Computed values

| crystal | space group | experiment | theory | volume [Å³ per atom] |
|---|---|---|---|---|
| ZrCl | R-3m | volume = 22.37 Å³/atom (diffraction) | optB86b-vdW | 22 |
| VNiTe$_{2}$ | Pmna | - | DFT-r2SCAN | 23 |